Computed values

* Au<sub>2</sub>SiSe<sub>3</sub> (Cmc2<sub>1</sub>): SCAN volume 26.4 Å³/atom
* Mg<sub>2</sub>SiO<sub>4</sub> (Cmc2<sub>1</sub>): SevenNet-0 (machine-learned potential) volume 9.0 Å³/atom; vs expt.: Mg2SiO4 (Pnma): volume = 10.31 Å³/atom (77 K, diffraction)
* Sn<sub>5</sub>S<sub>6</sub> (R-3m): rev-vdW-DF2 volume 24.0 Å³/atom
* IrPb<sub>2</sub> (Fm-3m): BEEF-vdW volume 25.8 Å³/atom
* Pb<sub>2</sub>SnHg<sub>2</sub>Te<sub>5</sub> (R3m): r²SCAN volume 31.7 Å³/atom
* TiWSi<sub>4</sub> (P4/nmm): MACE-MPA-0 (machine-learned potential) volume 13.6 Å³/atom
* Mo<sub>2</sub>CrNbN<sub>4</sub> (P-3m1): TM volume 9.7 Å³/atom
* Ba<sub>2</sub>C<sub>3</sub> (Pnnm): GGA-PBEsol volume 22.7 Å³/atom
* SrP (C2/m): PET-OMAD-S (machine-learned potential) volume 29.7 Å³/atom; vs expt.: SrP (P-62m): volume = 28.14 Å³/atom (diffraction)
* In2AlN2As (P3m1): r²SCAN volume 17.5 Å³/atom
* Zn2Cd2SSeTe2 (Amm2), (001)-plane biaxial strain: -2.4%: MACE-MPA-0+D3(BJ) (machine-learned potential) volume 27.1 Å³/atom
* fct FePt: SCAN+rVV10 volume 13.4 Å³/atom; vs expt.: volume = 13.80 Å³/atom (diffraction)